{"formula": "CsRbGeF6", "sg": "F-43m", "xc": "SevenNet-0 (machine-learned potential)", "K_0 [GPa]": 15}
{"formula": "trigonal Al2PSb (11-20)", "sg": "P3m1", "case": "t_film = 6.1 Å", "xc": "HSE06@PBE", "electron affinity [eV]": 4.34}
{"formula": "orthorhombic PtNiGe2 (010)", "sg": "Pmc21", "case": "t_film = 17.9 Å", "xc": "PBEsol", "density of states N(E) averaged over approximately E_F ± 0.2 eV [states/eV per atom]": 0.437}
{"formula": "InGaO3", "sg": "R-3", "case": "(0001) surface, 9.4 Å film", "xc": "PBEsol", "ionization energy [eV]": 6.42}
{"formula": "orthorhombic WHfO4", "sg": "Pmmm", "case": "substitutional Nb impurity at the Hf site (site 2 of 2), 1 out of 6", "xc": "PET-OMAD-S (machine-learned potential)", "remark": "doubtful: the cells may differ in a second way, such as a distortion that only some of them made, so their differences needn't come from the stated change", "substitution energy [eV]": 2.20}
{"formula": "rhombohedral InGa2Al2As5 (11-20)", "sg": "R3m", "case": "t_film = 4.1 Å", "xc": "PBEsol", "remark": "doubtful: it includes the strain energy of another functional's geometry", "specific surface energy [J m-2]": 0.55}
{"formula": "orthorhombic NbW2Mo3 (010)", "sg": "Cmm2", "case": "t_film = 9.0 Å", "xc": "r²SCAN", "E_vac − E_F [eV]": 4.65}
{"formula": "orthorhombic CdSn5O6", "sg": "Pmm2", "xc": "r2SCAN+D3(BJ)", "a-axis length [angstrom]": 3.783, "unit-cell edge length b [angstrom]": 11.35, "lattice parameter c [angstrom]": 4.692}
{"formula": "SmScIr4", "sg": "F-43m", "xc": "PBEsol", "ΔE_f [eV atom⁻¹]": -0.64}
{"formula": "tetragonal MgZn3O4", "sg": "I-42m", "case": "neutral Mg antisite on the Zn site (site 1 of 2), in-plane strain: +2.4% biaxial, plane: (001), cell size: 32 atoms, μ_i = μ_i(pure element)", "xc": "LDA", "remark": "doubtful: it includes the strain energy of another functional's geometry", "formation energy [eV]": -2.39}
{"formula": "fluorite-type PtSn2", "sg": "Fm-3m", "case": "neutral Sn-on-Pt antisite, 24-atom cell", "xc": "PBE", "remark": "doubtful", "density of states N(E) averaged over approximately E_F ± 0.4 eV [states/eV per atom]": 0.486}
{"formula": "monoclinic As2Se3 (arsenic triselenide)", "sg": "P21/c", "case": "2D slab, 3 monolayers", "xc": "SevenNet-0+D3(BJ) (machine-learned potential)", "cleaving energy [J m-2]": 0.45}
{"formula": "monoclinic ZrMoSe2Te2", "sg": "Cm", "case": "2D slab, 1 layer thick", "xc": "LDA", "E_vac − E_F [eV]": 4.99}
{"formula": "tetragonal HfZrTi2N4", "sg": "I-4m2", "case": "neutral Ti-site vacancy (site 1 of 2), 32 atoms/cell", "xc": "PBEsol", "density of states N(E) averaged over approximately E_F ± 0.4 eV [states/eV per atom]": 0.355}
{"formula": "diamond-cubic germanium (111)", "sg": "Fd-3m", "case": "9.8 Å slab, dangling bonds saturated with H", "xc": "LDA", "ionization energy [eV]": 4.03}
{"formula": "willemite-II Si3N4", "sg": "I-43d", "case": "neutral N interstitial, 56-atom cell", "xc": "PBE0+D4", "calculated E_gap (HOMO-LUMO) [eV]": 3.065, "net spin magnetisation per cell [μ_B]": 1, "maximum local spin moment [μ_B]": 0.259}
{"formula": "Cu2TlSe2", "sg": "I4/mmm", "case": "(101) surface, 11.0 Å film", "xc": "PBE", "calculated band gap [eV]": 0.00}
{"formula": "rhombohedral AgInGe2O6", "sg": "R-3", "xc": "PBEsol", "remark": "doubtful", "orientationally averaged effective hole mass (harmonic average) [m_e]": 2.551}
{"formula": "CdI2-type MgI2", "sg": "P-3m1", "xc": "PBE+D3(BJ)", "orientationally averaged effective hole mass (harmonic average) [m_e]": 0.680}
{"formula": "Sn3Ge2Si", "sg": "P3m1", "xc": "SCAN", "remark": "doubtful", "density of states N(E) averaged over approximately E_F ± 0.4 eV [states/eV per atom]": 0.053}
{"formula": "triclinic SiO2 (silica)", "sg": "P1", "xc": "rigid-ion Morse (force field)", "mean atomic volume [A^3/atom]": 17.9, "observed": "volume = 14.74 Å³/atom (diffraction)"}
{"formula": "trigonal CdZnTe2 (11-20)", "sg": "P3m1", "case": "t_film = 4.4 Å", "xc": "LDA", "remark": "doubtful: it includes the strain energy of another functional's geometry", "specific surface energy [J m-2]": 0.29}
{"formula": "triclinic In2GaAlSeS5", "sg": "P1", "xc": "PBE", "electron effective mass [m_e]": 0.07}
{"formula": "hexagonal NaBaP (10-10)", "sg": "P-62m", "case": "t_film = 13.6 Å", "xc": "PBEsol", "electron affinity [eV]": 1.80}